{"formula": "orthorhombic La3NbO7", "sg": "Cmcm", "xc": "DFT (PBEsol)", "atomic volume [A^3/atom]": 14.6, "observed": "volume 15.01 Å³/atom (diffraction)"}
{"formula": "Sr2OsBiO6", "sg": "R-3", "xc": "DFT (PBEsol)", "atomic volume [A^3/atom]": 14.4}
{"formula": "tetragonal RhCuAl3", "sg": "I4mm", "xc": "PET-OMat-S (machine-learned potential)", "c11 [GPa]": 129.5, "c12 [GPa]": 148.9, "c13 [GPa]": 101.1, "c33 [GPa]": 221.2, "c44 [GPa]": 74.30}
{"formula": "monoclinic NaBi2S3F", "sg": "P2_1/m", "xc": "DFT (PBEsol)", "calculated minimum direct energy gap [eV]": 1.701}
{"formula": "monoclinic BaAs2O6", "sg": "C2/c", "case": "-0.75% [001] uniaxial strain", "xc": "DFT (PBEsol)", "calculated minimum direct energy gap [eV]": 2.920}
{"formula": "Mg2TlAl2", "sg": "P2/m", "xc": "HSE06 hybrid DFT", "ΔE_f [eV per atom]": 0.03}
{"formula": "Mn2OsSi", "sg": "F-43m", "xc": "OFR2", "N(E) within ~0.2 eV of E_F [states/eV per atom]": 0.310, "Fermi velocity averaged over the Fermi surface [10⁵ m/s]": 2.329, "spin polarisation in the vicinity of the Fermi level [%]": 84.65, "largest local spin magnetic moment μ_spin [Bohr magnetons]": 2.466}
{"formula": "CdGeP2 chalcopyrite", "case": "under biaxial strain of +4.5% in the (001) plane, other dimensions fixed", "xc": "M06-SX", "calculated minimum direct energy gap [eV]": 1.116, "observed": "unstrained CdGeP2 (I-42d): band gap 1.8 eV"}
{"formula": "tetragonal CrCo4Ga3", "sg": "P4/mmm", "xc": "OFR2", "ΔE_f [eV per atom]": -0.19}
{"formula": "monoclinic K2AuCuSe2", "sg": "C2/m", "case": "biaxial ε_∥ = -1.5%, (010) plane", "xc": "DFT (PBEsol)", "calculated minimum direct energy gap [eV]": 1.326}
{"formula": "Ca2FeRu3Si2P2", "sg": "Iba2", "xc": "DFT (PBEsol)", "N(E) within ~0.4 eV of E_F [states/eV per atom]": 0.537, "energy relative to the C2 ordering [meV/atom]": -0.431}
{"formula": "monoclinic Bi2InS4I", "sg": "C2/m", "xc": "r2SCAN meta-GGA", "ΔE_f [eV per atom]": -0.58}
{"formula": "tetragonal Co4LiIn3", "sg": "P4/mmm", "xc": "PET-OMat-S (machine-learned potential)", "G_VRH [GPa]": 36.64, "E_VRH [GPa]": 98.56, "c11 [GPa]": 119.2, "c12 [GPa]": 102.7, "c13 [GPa]": 86.45, "c33 [GPa]": 169.4}
{"formula": "A15 V3Ir", "xc": "r2SCAN meta-GGA", "atomic volume [A^3/atom]": 13.5, "observed": "volume 13.70 Å³/atom (diffraction)"}
{"formula": "orthorhombic GaAlSe3", "sg": "Cmc2_1", "case": "biaxial ε_∥ = +2.4%, (010) plane", "xc": "B1WC", "calculated minimum direct energy gap [eV]": 2.258}
{"formula": "orthorhombic Hg3CdS2Se2", "sg": "Cmm2", "xc": "revM11", "calculated minimum direct energy gap [eV]": 4.647}
{"formula": "trigonal PbP2O6", "sg": "P-31m", "case": "pressure: 7.5 GPa", "xc": "DFT (PBEsol)", "remark": "without LO-TO splitting", "highest-frequency Γ mode without LO–TO splitting [cm^-1]": 882}
{"formula": "hexagonal InYGa", "sg": "P-62m", "xc": "r2SCAN meta-GGA", "calculated density [g cm⁻³]": 6.602, "average distance from each atom to its closest neighbor [Å]": 2.845, "unit-cell edge length a [Å]": 7.431, "c lattice constant [Å]": 4.314, "average Ga-site bond length (9 nearest neighbors) [Å]": 2.986}
{"formula": "rhombohedral ordered In0.6Al0.4P", "sg": "R3m", "case": "biaxial ε_∥ = -1%, (11-20) plane", "xc": "HSE06 hybrid DFT", "calculated minimum direct energy gap [eV]": 2.095, "observed": "In0.6Al0.4P (alloy, P63mc): band gap 2.23 eV (nanostructure, 300 K, photoluminescence)"}
{"formula": "tetragonal ScS4", "sg": "P4/mcc", "xc": "DFT (PBEsol)", "G_VRH [GPa]": 37.57, "E_VRH [GPa]": 91.06, "c11 [GPa]": 127.8, "c12 [GPa]": 31.97, "c13 [GPa]": 17.45, "c33 [GPa]": 93.43}
{"formula": "rhombohedral In2Ga3P2Sb3", "sg": "R3m", "xc": "r2SCAN meta-GGA", "ΔE_f [eV per atom]": -0.23}
{"formula": "triclinic C12H10Br2CdN2O4", "sg": "P-1", "xc": "rVV10", "remark": "without LO-TO splitting", "highest-frequency Γ mode without LO–TO splitting [cm^-1]": 3123}
{"formula": "gamma-SeO2", "sg": "Pmc21", "xc": "rev-vdW-DF2", "calculated minimum direct energy gap [eV]": 3.560}
{"formula": "alpha-V2O5", "sg": "Pmmn", "xc": "rev-vdW-DF2", "ΔE_f [eV per atom]": -2.44, "observed": "formation enthalpy -1558 kJ/mol (298 K)"}
{"formula": "BaWPO6", "sg": "P312", "xc": "DFT (PBEsol)", "B_0 [GPa]": 115}
{"formula": "Ti2ZrMoS8", "sg": "P2/m", "case": "-2.25% uniaxial strain along [100]", "xc": "rVV10", "atomic volume [A^3/atom]": 19.9}
{"formula": "HfS3", "sg": "P21/m", "case": "-0.5% uniaxial strain along [010]", "xc": "N12", "calculated bandgap [eV]": 1.09, "observed": "unstrained HfS3 (P21/m): band gap 1.95 eV"}
{"formula": "PdFeCl4", "sg": "I-4", "case": "spins up-down-up-down", "xc": "rMS-RPBEl", "calculated bandgap [eV]": 0.47}
{"formula": "monoclinic ZnAuAg3", "sg": "Cm", "xc": "DFT (PBEsol)", "N(E) within ~0.4 eV of E_F [states/eV per atom]": 0.270}
{"formula": "trigonal BaZnO2", "sg": "P3_121", "case": "+2% uniaxial deformation along [0001], cell otherwise fixed", "xc": "rigid-ion Morse (force field)", "strain-induced change in total energy [meV/atom]": 2.079, "uniaxial stress σ (positive in tension) [GPa]": 1.912}
{"formula": "Pd2Co3In3", "sg": "P-62m", "xc": "MACE-MPA-0 (machine-learned potential)", "ΔE_f [eV per atom]": 0.05}
{"formula": "rhombohedral ordered Cd0.5Zn0.5Te", "sg": "R3m", "case": "biaxial ε_∥ = -3%, (0001) plane", "xc": "DFT (PBEsol)", "lowest q = 0 optical phonon frequency ν_opt (minus sign if imaginary) [cm^-1]": 32.00}